1. triclinic K2LiV5O14·5H2O in P-1: HSE06 hybrid DFT calculated bandgap 3.7 eV
2. triclinic NaTlS2O7 in P-1: r2SCAN meta-GGA Tl 6s PDOS per atom integrated over occupied states 1.9, band center ε_6s − E_VBM of occupied Tl states -1.60 eV, Tl 6p PDOS per atom integrated over occupied states 0.4, band center ε_6p − E_VBM of occupied Tl states -3.73 eV, S 3p PDOS per atom integrated over occupied states 1.3, band center ε_3p − E_VBM of occupied S states -6.27 eV
3. monoclinic V2MoCr8 in C2/m: r2SCAN meta-GGA mean Bader charge on vanadium atoms 0.38 e, mean Bader charge on molybdenum atoms -0.43 e, mean Bader charge on chromium atoms -0.04 e
4. La6Ru2RhAu in R3: r2SCAN meta-GGA imaginary dielectric function ε2 (interband only) at 3 eV 15, imaginary dielectric function ε2 (interband only) at 5 eV 6.1
5. monoclinic Ti3AuC in P21/m: r2SCAN meta-GGA bare plasma frequency ωpl 2.37 eV, RMS Fermi velocity 2.29 ×10⁵ m/s, product of electrical resistivity ρ and carrier mean free path λ 21.6 ×10⁻¹⁶ Ω m², lowest Drude plasma frequency 1.40 eV, maximum plasma frequency 3.35 eV, best-axis ρλ 11.6 ×10⁻¹⁶ Ω m²
6. SrCu4Au3O12 in Im-3: r2SCAN meta-GGA Au–O nearest-neighbor distance 1.99 Å, Cu–O nearest-neighbor distance 1.99 Å, Sr–O nearest-neighbor distance 2.65 Å
7. orthorhombic MoIrP in Pnma: r2SCAN meta-GGA volume per atom 14 Å3/atom
8. cubic perovskite SrFeO3: r²SCAN+U net magnetization 0.8 μB/atom [measured: saturation moment per atom = 0.7 μB (in a saturating field, 4 K, pulsed-field magnetization along [111])]
9. orthorhombic TaCuAl in Amm2: r2SCAN meta-GGA shortest Cu–Cu bond length 2.38 Å, Cu–Al nearest-neighbor distance 2.42 Å, Ta–Cu nearest-neighbor distance 2.85 Å, Ta–Al nearest-neighbor distance 2.86 Å
10. triclinic RbCo(SO4)2 in P-1: r²SCAN+U Rb 4p PDOS per atom integrated over occupied states 6.0, band center ε_4p − E_VBM of occupied Rb states -7.88 eV, Co 3d PDOS per atom integrated over occupied states 6.7, band center ε_3d − E_VBM of occupied Co states -4.81 eV, S 3p PDOS per atom integrated over occupied states 1.2, band center ε_3p − E_VBM of occupied S states -6.03 eV
11. CoPd5As in P4/mmm: r2SCAN meta-GGA bare Drude plasma energy 4.66 eV, localised surface plasmon Q factor (−ε1/ε2) for 633 nm light 0.13, percentage of solar radiation absorbed by an opaque slab 38 %, VLT (10 nm film) 18 %, hyperbolic window width 0.00 eV, mean ε2 over 800–2500 nm (interband only, no Drude term) 36
12. hexagonal NiPdSi in P-62m: r2SCAN meta-GGA bare plasma frequency ωpl 3.73 eV, RMS Fermi velocity 5.35 ×10⁵ m/s, product of electrical resistivity ρ and carrier mean free path λ 19.4 ×10⁻¹⁶ Ω m², lowest Drude plasma frequency 3.58 eV, maximum plasma frequency 4.01 eV, best-axis ρλ 16.0 ×10⁻¹⁶ Ω m²
13. monoclinic Ti45Se16 in C2/m: r2SCAN meta-GGA logarithmic derivative of the magnetic moment with respect to volume 6.83, bulk modulus B 128 GPa
14. tetragonal La2TiPt4Ge3 in P-4m2: r2SCAN meta-GGA orbital-resolved DOS at EF for La 5d (eV⁻¹ per La atom) 0.78, orbital-resolved DOS at EF for La 4f (eV⁻¹ per La atom) 0.10, orbital-resolved DOS at EF for Ti 3d (eV⁻¹ per Ti atom) 1.34, orbital-resolved DOS at EF for Pt 5d (eV⁻¹ per Pt atom) 0.32, orbital-resolved DOS at EF for Ge 4s (eV⁻¹ per Ge atom) 0.042, orbital-resolved DOS at EF for Ge 4p (eV⁻¹ per Ge atom) 0.40
15. hexagonal Zr5Pb3 in P63/mcm: r2SCAN meta-GGA real part of the dielectric constant at a wavelength of 633 nm 1.7, imaginary part of the dielectric function at 633 nm 21
16. monoclinic CaMoSiO5 in C2/c: r²SCAN+U splitting between the top valence band and the next same-spin band 0.00 eV